DFT results

1. GaAlAs2 (Cm), (010) surface, 6.0 Å film: PBEsol ionization energy 5.2 eV
2. Ga2NP (P3m1), (11-20) surface, 5.3 Å film: r²SCAN ionization energy 5.6 eV
3. Al2NP (P3m1), (11-20) surface, 12.2 Å film: PW91 ionization energy 4.8 eV
4. WMoO6 (Pm), sheet, 2 layers: LDA (remark: doubtful) ionization energy 9.1 eV
5. Al$_2$AsGa$_2$Sb$_3$ (No. 160), (11$\bar{2}$0) face, 10.8 Å film: PBE ionization energy 4.8 eV
6. Y2ScAlO6, (11-20) film, about 8 Å thick, with S for the outermost O: WC ionization energy 7.2 eV
7. α-GeSe (No. 62), 2D form, 2 layers: PBE+rVV10L ionization energy 4.5 eV; vs experimental value: GeSe (orthorhombic layered, Pnma): ionisation energy = 5.48 eV (XPS)
8. w-BN (P63mc), (11-20) surface, 3.8 Å film: HSE06@PBE ionization energy 7.1 eV